Calculated properties

NaIrS2 [P-3m1] | r2SCAN+rVV10 | total magnetic moment per atom: 0.00 Bohr magnetons per atom
Pd2ZnP [Pmn2_1] | DFT (r2SCAN) | total magnetic moment per atom: 0.00 Bohr magnetons per atom
Ba2RhO4 [I4/mmm] | DFT (r2SCAN) | formation enthalpy: -2.15 eV/atom
LuBiSe3 [Pnma] | hybrid DFT (HSE06) | calculated smallest direct band-gap energy Eg,dir: 2.10 eV
RaAc2O4 [I-42d] | DFT (r2SCAN) | formation enthalpy: -3.19 eV/atom
Li2Cr3SnO8 [R-3m] | DFT (r2SCAN) | density ρ: 4.66 g/cm^3 | energy relative to competing phases: 38 meV/atom | E_coh per atom: 5.05 eV/atom | total DOS at the Fermi energy: 0.31 per eV per atom
Tl3NbSe4 [I-43m] | DFT (r2SCAN) | density ρ: 6.73 g/cm^3 | energy relative to competing phases: -64 meV/atom | E_coh per atom: 3.56 eV/atom
NaCrGe2O6 [C2/c] | DFT (PBE) | calculated band gap: 1.44 eV
PbLaO2Cl [Cmcm] | r2SCANh | calculated smallest direct band-gap energy Eg,dir: 4.65 eV | density ρ: 6.84 g/cm^3 | energy relative to competing phases: 46 meV/atom
SrPdTl2 [Cmcm] | DFT (PBE) | atomic volume: 26.8 Å3/atom [experiment: volume = 25.20 Å³/atom (273 K, diffraction)]
TeSe [P1] | r2SCAN+rVV10 | atomic volume: 30.3 Å3/atom
cobalt triantimonide skutterudite | DFT (PBE) | total magnetic moment per atom: 0.00 Bohr magnetons per atom
Ti4O5 [I4/m] | r2SCAN+U | bulk modulus B: 180 GPa
Mg3SbAs [P3m1] | r2SCAN+rVV10 | atomic volume: 23.5 Å3/atom
diboron trioxide [Pbcn], spin-paired calculation | DFT (r2SCAN) | formation enthalpy: -2.52 eV/atom [experiment: B2O3 (hexagonal, P3121): formation enthalpy = -1273.5 kJ/mol (298 K)]
Li2SnBr6 [R-3] | hybrid DFT (HSE06) | calculated smallest direct band-gap energy Eg,dir: 3.17 eV
W3CoB4 [Pmm2] | DFT (r2SCAN) | bulk modulus B: 342 GPa
Ta2WMo3P2 [C2] | DFT (PBEsol) | density ρ: 12.55 g/cm^3 | total DOS at the Fermi energy: 0.52 per eV per atom
Tl2Si(BO3)2 [R-3m] | DFT (r2SCAN) | formation enthalpy: -2.14 eV/atom
Ca5Mn4O10 [C2/m] | r2SCAN+U | calculated band gap: 1.54 eV
MnCrSi2N4 [P2_1] | r2SCAN+rVV10 | density ρ: 4.32 g/cm^3 | energy relative to competing phases: 116 meV/atom | E_coh per atom: 5.49 eV/atom
Ba2NbTe4 [P2_1/m] | r2SCAN+rVV10 | atomic volume: 38.4 Å3/atom
Th4SnI4 [Ibam] | r2SCAN+rVV10 | density ρ: 7.99 g/cm^3 | energy relative to competing phases: 181 meV/atom | E_coh per atom: 4.67 eV/atom | total DOS at the Fermi energy: 0.50 per eV per atom
Cs2Ag3Se2Cl [R-3m] | DFT (PBE) | atomic volume: 38.6 Å3/atom
BeCrBO4 [C2/m] | DFT (PBE) | density ρ: 4.03 g/cm^3 | energy relative to competing phases: 129 meV/atom | E_coh per atom: 6.00 eV/atom
sodium lutetium sulfide [R-3m], compare: mixture | RPBE against the same mixture | RPBE reaction energy for formation from the competing phases: -146 meV/atom
CsMnScTe3 [Cmcm] | r2SCAN+rVV10 | largest atomic magnetic moment: 4.19 Bohr magnetons | volume magnetization μ0M: 0.00 T | ferromagnetic stabilization energy relative to the lowest competing magnetic order: -82 meV per magnetic atom
rubidium cyanate [Ama2] | DD-r2SCANH with spin-orbit coupling | difference between the lowest direct and fundamental band gaps (E_dir − Eg) in DD-r2SCANH: 0.00 eV
FrTaCl6 [P63mc] | HSEsol | atomic volume: 35.7 Å3/atom
La2NiCrO6 [P2_1/c] | DFT (r2SCAN) | formation enthalpy: -2.84 eV/atom
Ru2OsIr [Pmm2] | DFT (r2SCAN) | formation enthalpy: -0.04 eV/atom
NH4Cl5 [Imm2] | r2SCAN+D4 | atomic volume: 19.9 Å3/atom